First-principles data

DFT-r2SCAN gives L12 Pd$_{3}$Fe (+3% isotropic strain within the (110) plane) a volume of 14.9 Å³/atom. r2SCAN+D3(BJ)-ATM predicts that ZnCdMg$_{2}$O$_{4}$ (Cm) (+1% isotropic strain within the (001) plane) (remark: without LO-TO splitting) has a highest zone-center phonon frequency of 568 cm-1. DFT-PBEsol gives AlPd$_{2}$Ta (P4/mmm) (remark: without LO-TO splitting) a highest zone-center phonon frequency of 302 cm-1. SevenNet-0 (machine-learned potential) gives AuAgY$_{2}$Ba$_{2}$Se$_{2}$Te$_{4}$ (Amm2) (remark: without LO-TO splitting) a highest zone-center phonon frequency of 134 cm-1. DFT-PBEsol gives Bi$_{3}$In$_{2}$SbTe$_{2}$ (P1) a formation energy of -0.09 eV/atom. DFT-HSE06 gives Zn$_{2}$Ca$_{2}$Ba (Cmmm) a volume of 34.9 Å³/atom. DFT-HSE06 predicts that In$_{2}$Tl$_{3}$Cl$_{2}$Br$_{3}$ (Cm) (+2.4% (001) biaxial strain, out-of-plane dimension fixed) has a mean distance to the nearest neighbour of 3.298 Å, a shortest distance from In to its first shell of neighbours of 3.232 Å and a longest distance from In to its first shell of neighbours of 3.429 Å. DFT-PBEsol predicts that Cd$_{2}$ZnHgSSe$_{3}$ (Cm) (remark: doubtful: the gap is so narrow that the bands may be inverted) has a hole mass (harmonic mean over directions) of 0.090 m_e. DFT-PBEsol predicts that SnMoTi$_{2}$ (P4/mmm) has a phonon-limited resistivity at 300 K of 34.5 μΩ cm. BLYP predicts that HfIn (P21/m) (on the lattice of NbIn) has a density of states within about 0.2 eV of the Fermi level of 0.817 states/eV per atom and a mean Fermi velocity of 3.362 10⁵ m/s. DFT-r2SCAN predicts that cubic tetranickel nitride (-2.4% (001) biaxial strain, out-of-plane dimension fixed) (remark: without LO-TO splitting) has a highest zone-center phonon frequency of 656 cm-1. mBEEF predicts that Al$_{4}$Ga$_{2}$P$_{3}$As$_{3}$ (P3m1) has a volume of 21.6 Å³/atom. DFT-HSE06 predicts that In$_{2}$Zn (I4/mcm) has a density of states within about 0.2 eV of the Fermi level of 0.369 states/eV per atom. DFT-r2SCAN gives CaAgRbH$_{4}$ (I4mm) (remark: without LO-TO splitting) a highest zone-center phonon frequency of 1470 cm-1. DFT-r2SCAN predicts that cupric oxide (P4$_{2}$/mmc) (+2.4% [001] uniaxial strain) has a resistivity times mean free path, ρλ (in the basal plane) of 16.26 10⁻¹⁶ Ω m², a resistivity times mean free path, ρλ (along c) of 7.960 10⁻¹⁶ Ω m², an energy relative to the unstrained cell of 4.939 meV/atom and a uniaxial stress, positive in tension of 6.268 GPa. DFT-r2SCAN gives Nb$_{2}$TaHfN$_{4}$ (P4mm) a formation energy of -1.29 eV/atom. GW (G₀W₀@HSE06) predicts that HfBaN$_{2}$O$_{8}$ (C2/m) has a calculated band gap of 6.21 eV. DFT-HSE06 predicts that Pt$_{3}$ZrSi$_{2}$ (P6/mmm) has a calculated band gap of 0.00 eV. rVV10 predicts that VTi2S3Se3 (P3m1) has a density of 4.328 g/cm³, a mean distance to the nearest neighbour of 2.483 Å, a lattice constant a of 3.453 Å, a lattice constant c of 17.83 Å and a mean distance from the Ti site to its 6 nearest neighbours of 2.475 Å. DFT-PBEsol gives TaSnSi2CGe3 (Cm) a density of states within about 0.2 eV of the Fermi level of 0.322 states/eV per atom, a shear modulus (Hill average) of 25.84 GPa, a Young's modulus (Hill average) of 69.95 GPa, a Poisson's ratio (Hill average) of 0.354, a longitudinal speed of sound in a polycrystal of 4.399 km/s and a transverse speed of sound in a polycrystal of 2.093 km/s. DFT-HSE06 gives HfZrPtSe6 (P3m1) (+1% biaxial strain in the (0001) plane) a calculated band gap of 0.56 eV. DFT (LDA) gives SnOsNbLi (F$\bar{4}$3m) a shear modulus (Hill average) of 82.18 GPa, a Young's modulus (Hill average) of 215.7 GPa, an elastic constant C11 of 263.8 GPa, an elastic constant C12 of 154.9 GPa and an elastic constant C44 of 108.3 GPa. HSE06+D3(BJ) gives PtSnTiSe$_{6}$ (P3m1) a bulk modulus of 49 GPa. evGW0@r2SCAN predicts that lead metavanadate (C2/m) has a calculated smallest direct gap of 4.295 eV. Experimentally, PbV2O6 (Pnma) has a band gap of 2.6 eV. DFT-r2SCAN gives GaNaBr$_{3}$ (C2/m) a lowest optical phonon at the zone centre (negative if imaginary) of 14.40 cm⁻¹, a mean electronic relative permittivity of 2.865 and a long-wavelength refractive index (mean over directions) of 1.692. r2SCAN+rVV10 gives Al$_{6}$Ga$_{2}$Fe (P$\bar{6}$2m) a net magnetic moment of 0.04 μB/atom. r2SCAN+D3(BJ) predicts that RbKNaTiOF5 (Imm2) has a static dielectric constant of 7.3. SG4 gives BiTlAuAgCl$_{6}$ (R3) a hole mass (harmonic mean over directions) of 3.911 m_e. RS-DDH gives Ac$_{2}$SeSCl$_{2}$ (P$\bar{4}$m2) a calculated band gap of 4.93 eV. MGGAC gives PtLaGe$_{3}$ (I4mm) (-1.5% [001] uniaxial strain) a density of states within about 0.2 eV of the Fermi level of 0.255 states/eV per atom. DFT-HSE06 gives Bi$_{2}$YLa (R$\bar{3}$m) (+0.5% isotropic strain within the (10$\bar{1}$0) plane) a density of states within about 0.2 eV of the Fermi level of 0.097 states/eV per atom, an energy relative to the unstrained cell of 0.515 meV/atom and a mean in-plane stress, positive in tension of 0.481 GPa. PET-OMat-S (machine-learned potential) gives Pb4SSe2Te (P2/m) (+0.8% biaxial strain in the (001) plane) a lowest optical phonon at the zone centre (negative if imaginary) of -50.50 cm⁻¹.